DFT results

Compound; Space group; System; Functional; Result; lab value
In4Te2SeS; P3m1; -; LDA; volume 31 Å³ per atom; -
SiO2; Cc; -; PBE; "lattice constant a 5.116 Å; lattice constant b 8.799 Å; lattice constant c 8.429 Å; density 2.104 g/cm³; mean distance to the nearest neighbour 1.621 Å; β of the conventional cell 91.36 °"; a = 18.49, b = 4.991 Å (single crystal, single-crystal X-ray diffraction, on the paper's own axes), density = 2.27 g/cm³ (low tridymite (monoclinic), 293 K)
ordered Hf0.5Zr0.5O2; P-4m2; +2% biaxial strain in the (001) plane, other dimensions held; r2SCAN+rVV10; computed smallest direct gap 4.567 eV; -
TiTaC2; P4/mmm; -; LDA; energy of formation -0.9 eV per atom; -